crystal & symmetry & system & theory & remark & result & experimental value \\
\hline
gurimite (Ba$_3$V$_2$O$_8$) & - & - & PBEsol & - & V/N 15.5 Å^3/atom & volume 15.79 Å³/atom (diffraction) \\
MgPb$_4$S$_3$Se$_2$ & R3m & - & SCAN+rVV10 & - & electron band mass 0.88 m₀ & - \\
V$_2$CrCu & P4/mmm & - & LDA & - & V/N 11.8 Å^3/atom & - \\
MgSc$_2$S$_4$ & R$\bar{3}$m & - & r²SCAN+D3(BJ) & - & electron band mass 1.50 m₀ & - \\
Zr$_2$TiVS$_8$ & P$\bar{3}$m1 & at 4 GPa & HSE06+D3(BJ) & - & magnetization M 0.09 μ_B/atom & - \\
Ag$_2$NiAl$_3$ & P3m1 & - & PBEsol & doubtful & N(E) within ~0.2 eV of E$_F$ 0.362 states/eV per atom & - \\
ordered ZrPtSe$_{2.5}$Te$_{1.5}$ & P3m1 & - & r²SCAN+D3(BJ) & - & N(E) within ~0.4 eV of E$_F$ 0.275 states/eV per atom & - \\
ordered CoVSe$_{1.5}$S$_{1.5}$ & Pm & - & PBEsol & - & V/N 15.5 Å^3/atom & - \\